* AgBP<sub>2</sub>S<sub>6</sub>, 2D sheet, +1.5% equibiaxial in-plane strain: r2SCAN+rVV10 calculated smallest direct gap 1.492 eV
* 1T-tin diselenide (P-3m1, trigonal), +0.5% axial strain in the [11-20] direction: GW (G0W0@PBE) calculated smallest direct gap 1.265 eV; vs experiment: unstrained SnSe2 (CdI2 type, P-3m1): smallest direct gap = 1.97 eV (single crystal, 77 K, allowed direct transitions, optical absorption edge)
* monoclinic ZnSnO<sub>2</sub> (Pm, monoclinic), biaxially strained by +1.5% in the (001) plane: PBE calculated smallest direct gap 1.409 eV
* monoclinic Pb<sub>3</sub>Ta<sub>2</sub>O<sub>8</sub> (C2, monoclinic): r2SCAN calculated smallest direct gap 3.620 eV
* rutile titanium dioxide (P4<sub>2</sub>/mnm, tetragonal), -1% axial strain in the [100] direction: revPBE calculated smallest direct gap 1.795 eV; vs experiment: unstrained TiO2 (rutile, P42/mnm): smallest direct gap = 3.2 eV
* SnSi3 (Fmm2): PBE (remark: doubtful: the gap is so narrow that the bands may be crossed or inverted) calculated smallest direct gap 0.302 eV
* orthorhombic BaAg<sub>2</sub>ZrTe<sub>4</sub> (Cmm2, orthorhombic): HSE03 calculated smallest direct gap 2.070 eV
* monoclinic MgGeO<sub>3</sub> (magnesium metagermanate) (C2/m, monoclinic), biaxially strained by +3% in the (001) plane: HSE06@PBE calculated smallest direct gap 4.239 eV; vs experiment: unstrained MgGeO3 (Pbca): optical gap = 5.68 eV (polycrystal, 295 K, diffuse reflectance)
* cubic perovskite PbSnO3 (Pm-3m): GW (G0W0@PBE) calculated smallest direct gap 3.107 eV; vs experiment: PbSnO3 (Fd-3m): band gap = 2.8 eV (powder, UV-vis diffuse reflectance)
* rhombohedral LAO (R-3c, rhombohedral), +2.25% axial strain in the [11-20] direction: GW (G0W0@PBE) calculated smallest direct gap 5.270 eV; vs experiment: unstrained LaAlO3 (R-3c): band gap = 5.6 eV (single crystal, optical measurement)
* tetragonal K<sub>2</sub>SrH<sub>2</sub>Cl<sub>2</sub> (P4/mmm, tetragonal), under 4 GPa pressure: HSE06@PBE calculated smallest direct gap 3.731 eV
* monoclinic TiSi<sub>3</sub>O<sub>8</sub> (C2, monoclinic): HSE06 calculated smallest direct gap 6.324 eV
* α-quartz SiO2 (P3221), -2% uniaxial strain along [0001]: PBEsol calculated smallest direct gap 6.019 eV; vs experiment: unstrained SiO2 (P42/mnm): optical gap = 8.75 eV (single crystal, 290 K, optical absorption threshold)
* monoclinic indium monoselenide: HSE06@PBE calculated smallest direct gap 1.593 eV; vs experiment: InSe (rhombohedral, R3m): smallest direct gap = 1.35 eV
* orthorhombic K<sub>2</sub>SeOF<sub>4</sub> (Cmcm, orthorhombic): SCAN calculated smallest direct gap 5.585 eV
* ScNbO4 (P-4m2): HSE06 calculated smallest direct gap 3.585 eV; vs experiment: ScNbO4 (monoclinic wolframite-type, P2/c): band gap = 4.8 eV (powder, UV-vis diffuse reflectance)